DFT results

Within PBEsol, In3O [R-3c] is found to have a N(E) within ~0.2 eV of EF of 0.296 states/eV per atom.

Measurements on Y2V2O7 (Fd-3m) find a = 10.014 Å (X-ray diffraction). Y2V2O7 [Fd-3m] was studied in r²SCAN, where its unit-cell parameter a equals 10.00 angstrom, its crystallographic density Dx equals 5.201 g/cc, its mean NN distance equals 1.993 angstrom, its minimum first-shell distance around Y equals 2.165 angstrom and its maximum distance from Y to its first-shell neighbors equals 2.165 angstrom.

Within HSE06, Ru2As2TeSe [P-1] (under an applied pressure of 6 GPa) is found to have a calculated electronic band gap of 1.66 eV.

CuPdAgIn [Pmm2] was studied in SevenNet-0 (machine-learned potential), where its G_VRH equals 18.83 GPa, its Hill-averaged Young's modulus equals 53.37 GPa, its ν_VRH equals 0.417, its longitudinal wave speed cL in a polycrystal equals 3.669 km/s, its isotropic aggregate VS equals 1.384 km/s and its Debye characteristic temperature from elastic data equals 183.4 K.

TaMnIrNi [Pmmm] was studied in HSE06, where its N(E) within ~0.2 eV of EF equals 0.380 states/eV per atom, its near-EF spin polarization equals -80.65 % and its max. atomic spin moment ms equals 3.504 μB.

CaRu2S5O [Cm] was studied in r²SCAN, where its minimum first-shell distance around Ca equals 2.227 angstrom and its maximum distance from Ca to its first-shell neighbors equals 2.227 angstrom.

Within SevenNet-l3i5 (machine-learned potential), Y2O [P-3m1] is found to have a G_VRH of 45.47 GPa, a Hill-averaged Young's modulus of 115.3 GPa, a C11 of 122.8 GPa, a C12 of 39.22 GPa, a C13 of 55.50 GPa and a C33 of 241.4 GPa.

Within PBEsol, IrMn7 [Fm-3m] (remark: doubtful) is found to have a net spin moment of 0.18 μ_B/atom.